monoclinic Mg6S5Se (0 1 0) surface in C2/m, 5.5 Å film; HSE12s (remark: doubtful: it includes the strain energy of another functional's geometry); surface energy σ 1.18 J/m²
cubic PbSe2 (lead diselenide) in Pa-3, (1 1 0)-oriented surface, 7.6 Å film; HSE12 (remark: doubtful: it includes the strain energy of another functional's geometry); surface energy σ 0.35 J/m²
monoclinic InGa2As2Sb in Cm; r2SCAN+D4; calculated lowest direct band-gap energy E_dir 0.346 eV
Hg3SSe2 in Cmc21; SOGGA; volume 27.4 A^3/atom
tetragonal RhPdIn2 in P4/mmm, neutral palladium on the rhodium site (PdRh), 32-atom cell, from the pure elements; PBEsol; formation enthalpy -0.10 eV
tetragonal La8IrPt5 in I-4; r2SCAN; unit cell dimension a 9.093 angstrom; c lattice constant 9.204 angstrom
tetragonal ordered Ta0.125Nb0.875 in I4/mmm; r2SCAN+rVV10+SOC; DOS within ~0.4 eV of EF 1.364 states/eV per atom
monoclinic ordered Ga0.8Al0.2P0.8Sb0.2 in Cm; r2SCAN (remark: doubtful); direction-averaged hole mass mh (harmonic mean) 0.297 m_e
orthorhombic HgP2 (1 0 0) surface in Pna2_1, 9.8 Å film; PBEsol; calculated Eg 1.15 eV
orthorhombic Ga3AlNAs3 in Pmm2, neutral vacant arsenic site (VAs) (site 2 of 3), 32-atom cell; HSE06; calculated E_LUMO − E_HOMO 0.000 eV
rhombohedral LaScBi2O6 in R3, oxygen-site phosphorus (PO) (site 2 of 2), 1 in 24; OFR2; total spin moment per cell 1 μB; maximum spin magnetic moment on a single atom 0.227 μB
orthorhombic AgAlSeS in I2_12_12_1; WC; direction-averaged hole mass mh (harmonic mean) 1.013 m_e
wolframite-type InVO4 in P2/c, Fe substituting for In, 1 in 4; PBEsol; substitution energy E_sub 1.28 eV
cubic CrAsTe (0 0 1) surface in P2_13, 12.5 Å film; HISS; magnetization M 1.00 μB/atom
monoclinic HfPt4Ni3 in C2/m, nickel-site aluminum (AlNi) (next to 4 Ni and 8 Pt), 1 in 12; r2SCAN; DOS within ~0.4 eV of EF 0.707 states/eV per atom; electron spin polarization in an energy window around EF -39.63 %; total spin moment per cell 9.416 μB; maximum spin magnetic moment on a single atom 0.977 μB
monoclinic Zr2AlSi2 (0 1 0) surface in C2/c, 5.2 Å film; r2SCAN; surface energy σ 1.76 J/m²
Pb3S2I2, (110) film, about 12 Å thick (on the ordered crystal's own axes), with Sn for the outermost Pb; HSE06; E_vac − E_CBM 3.53 eV
HfNb4N5 in I4/m; HISS; calculated Eg 0.00 eV
trigonal SrMg2H6 (10-11) surface in P-31m, 10.0 Å film; PBEsol; E_vac − E_CBM 2.38 eV
cubic MgRuCoSi (1 1 0) surface in F-43m, 8.2 Å film; r2SCAN+rVV10; DOS within ~0.2 eV of EF 0.735 states/eV per atom
rhombohedral Y2PTe in R-3m; PBEsol; DOS within ~0.4 eV of EF 0.345 states/eV per atom; arithmetic mean of the Voigt and Reuss shear moduli 49.25 GPa; Young's modulus (Voigt–Reuss–Hill average) 122.2 GPa; C11 141.5 GPa; C12 38.45 GPa; C13 55.46 GPa
La6CuAuAl6Si4 in P-62m; r2SCAN; theoretical density 5.636 g/cm^3; average nearest-neighbor distance 2.851 angstrom; unit cell dimension a 7.260 angstrom; c lattice constant 8.830 angstrom; average distance d_avg from Cu to the 9 nearest atoms 2.801 angstrom; average distance d_avg from Au to the 9 nearest atoms 2.869 angstrom
CaMgIn in P4/nmm, (100) surface, 4.4 Å film; HISS; calculated Eg 0.00 eV
monoclinic SrCuBiS3 (0 1 0) surface in P2_1/m, 5.9 Å film; PBEsol+D3(BJ); E_vac − E_CBM 3.56 eV
RbTe in Pbam, neutral Te vacancy, 32-atom cell, Te-rich; HSE06 (remark: doubtful: it includes the strain energy of another functional's geometry); formation enthalpy 1.03 eV
cubic NaO3Cl, sodium-site lithium (LiNa), 1 in 8; r2SCAN+D4; substitution energy E_sub 0.10 eV
monoclinic HgWO4 (mercuric tungstate) in C2/c, oxygen-site nitrogen (NO) (4-fold site), 1 in 16; r2SCAN; total spin moment per cell 1 μB; maximum spin magnetic moment on a single atom 0.700 μB
triclinic Ta5MoC5 in P1; r2SCAN; DOS within ~0.4 eV of EF 0.331 states/eV per atom; excess enthalpy over a mechanical mixture of C2/m Mo6C5 and C2/m Ta6C5 -9.656 meV atom⁻¹
orthorhombic Ca2CdSb2 in Pnma; SevenNet-l3i5+D3(BJ) (machine-learned potential); volume 28.2 A^3/atom [experimental value: volume = 29.25 Å³/atom (120 K, diffraction)]
hexagonal Mg3Y3IrPt2 in P-62m; SG4 (remark: doubtful: it includes the strain energy of another functional's geometry); E_f -0.77 eV per atom
orthorhombic Cs2PdS2 (0 1 0) surface in Immm, 11.0 Å film; HSE06; calculated Eg 1.57 eV
Al5As4Sb in Cm, S substituting for As (site 2 of 2), 1 in 12; PBEsol; substitution energy E_sub 0.12 eV